Calculated properties

compound & symmetry & system & method & remark & result & lab value \\
\hline
CuAl$_2$AsSe$_2$ & I$\bar{4}$m2 & - & PET-OMat-S (machine-learned potential) & - & lowest q = 0 optical phonon frequency ν$_{opt}$ (minus sign if imaginary) 65.54 cm⁻¹ & - \\
CdSnO3 & Pnma & Bi substituting for Sn, 1 in 8 & HSE & - & computed highest occupied to lowest unoccupied eigenvalue gap 0.000 eV & - \\
orthorhombic LaTiO3 & Pnma & - & MACE-MPA-0 (machine-learned potential) & - & heat of formation -3.38 eV per atom & - \\
K$_2$CdSnS$_4$(100) surface & C2 & 17.7 Å film & mBEEF & - & electron affinity (EA) 3.78 eV & - \\
MoO$_2$(110) surface & Fm$\bar{3}$m & 8.7 Å film & r²SCAN & - & electron affinity (EA) 3.41 eV & - \\
Ga4NPAs2 & Amm2 & Sb substituting for As, 1 in 8 & HSE & - & substitution energy 1.08 eV & - \\
Pd$_3$PtAu$_2$Zn$_2$ & I4mm & - & HSE & doubtful: it includes the strain energy of another functional's geometry & enthalpy of mixing ΔH$_{mix}$ from the P4/mmm end members Pd$_2$AuZn and Pt$_2$AuZn -3.337 meV atom⁻¹ & - \\
Y5Ir3 & P63/mcm & Au substituting for Ir, 1 in 12 & r²SCAN & - & lattice parameter along the a axis 8.334 Å; lattice parameter c 6.250 Å; mean dopant-site bond length (CN = 11) 3.207 Å; per-atom volume change ΔV/V$_0$ 0.830 % & - \\
Ni$_5$Sn$_7$ & I4mm & Bi-on-Sn substitution (Bi$_{Sn}$) (site 3 of 3), 1 in 21 & r²SCAN & - & substitution energy 0.87 eV & - \\
FePtPd$_2$Ni$_{12}$ & Pmm2 & neutral Ni vacancy (V$_{Ni}$) (site 5 of 8), 32-atom cell, from the pure elements & PET-OMat-S (machine-learned potential) & - & E$_f$ 1.07 eV & - \\
Sr$_2$MgGa$_3$Al$_4$ & C222 & Li-on-Ga substitution (Li$_{Ga}$) (5-fold site), 1 in 9 & r²SCAN & - & electronic DOS in a window of about ±0.4 eV centered on the Fermi energy 0.263 states/eV per atom & - \\
IrNiSi4 & R-3m & Ge substituting for Si (4-fold site), 1 in 16 & r²SCAN & - & lattice parameter along the a axis 3.922 Å; lattice parameter c 19.31 Å; mean dopant-site bond length (CN = 4) 2.449 Å; per-atom volume change ΔV/V$_0$ 0.935 % & - \\
W4Te3S5 & Pm & - & HSE06+D3(BJ) & - & cell volume per atom 19.8 Å3/atom & - \\
SnSSe & C2/c & sheet, 3 layers & DFT-LDA & - & electron affinity (EA) 5.50 eV & - \\
MoNi4 & I4/m & - & r²SCAN & - & electronic DOS in a window of about ±0.2 eV centered on the Fermi energy 0.983 states/eV per atom & - \\
rhombohedral perovskite LaGaO$_3$ & - & - & GGA-PBEsol & - & lattice parameter along the a axis 5.523 Å; lattice parameter c 13.27 Å & a = 5.543, c = 13.433 Å (diffraction) \\